DFT (PBE) run on rhombohedral SbAs4P3 (R3m) (remark: doubtful: it includes the strain energy of another functional's geometry) finished: formation enthalpy = 0.12 eV atom⁻¹
DFT (PBEsol) run on orthorhombic TiSi(010) surface (Cmmm), 8.3 Å film finished: E_vac − E_F = 3.66 eV
DFT (PBE) run on orthorhombic TaNbO5(100) surface (Pmn21), 9.6 Å film finished: electron affinity (EA) = 3.98 eV
optB86b-vdW run on δ′-NbN(11-20) surface, 8.9 Å film (remark: doubtful: it includes the strain energy of another functional's geometry) finished: specific surface energy = 3.01 J/m2
r2SCAN+SOC run on tetragonal CuSnO2 (P4mm), atomically thin sheet, 2 layers (remark: doubtful) finished: E_vac − E_F = 5.14 eV
optB86b-vdW run on theta-TaN(11-20) surface (P-6m2), 8.8 Å film finished: E_vac − E_F = 4.66 eV [experiment: TaN (phase not stated): work function = 4.3 eV (film, approximate, gate metal)]
revTPSS run on BN (P-6m2), sheet, 1 layer (remark: doubtful: it includes the strain energy of another functional's geometry) finished: formation enthalpy = -1.21 eV atom⁻¹
DFT (PBEsol) run on Na5Cl4Br (R-3m), (11-20) surface, 4.0 Å film finished: mean NN distance = 2.651 angstrom, slab thickness d between the centres of the outermost atoms = 2.450 angstrom, minimum atomic pair distance r_min = 2.633 angstrom
rev-vdW-DF2 run on 1T-TiSe2, S atom occupying a Se lattice site, 1 in 18 finished: substitutional energy = -0.47 eV
DFT (PBEsol) run on cubic AlN(110) surface (F-43m), 7.7 Å film finished: mean NN distance = 1.844 angstrom, slab thickness d between the centres of the outermost atoms = 6.178 angstrom, minimum atomic pair distance r_min = 1.788 angstrom
LAK run on orthorhombic Sc2AlN3(001) surface (Cmcm), 6.5 Å film (remark: doubtful: it includes the strain energy of another functional's geometry) finished: specific surface energy = 1.04 J/m2
PBE+D3(BJ) run on trigonal In2Ga2SSe3 (P3m1), Cd atom occupying a Ga lattice site (next to 1 Ga and 3 Se), 1 in 8 finished: unit cell dimension a = 3.887 angstrom, cell parameter along the c axis = 16.11 angstrom, doped-site bond distance d_avg, averaged over the 4 nearest neighbours = 2.606 angstrom, relative variation of the volume per atom = 0.321 %
DFT (PBE) run on orthorhombic TiMo2Co2Si3 (Cmcm) finished: formation enthalpy = -0.57 eV atom⁻¹
r2SCAN meta-GGA run on hexagonal NbSnS2 (P63/mmc), In atom occupying a Sn lattice site, 1 in 8 finished: substitutional energy = -0.21 eV
r2SCAN+D3(BJ)-ATM run on AlIn3Ga2Te4S4 (Pm), neutral Te vacancy (next to 2 Al, 1 Ga and 1 In), 28-atom cell (remark: doubtful: the average over energy may be far from the value at the Fermi level itself, and can even change the other way) finished: electronic density of states near the Fermi level (within about 0.4 eV) = 0.059 states/eV per atom
DFT (PBEsol) run on hexagonal La2O2S (P-3m1) finished: volume = 19.3 Å^3/atom [experiment: volume = 19.70 Å³/atom (diffraction)]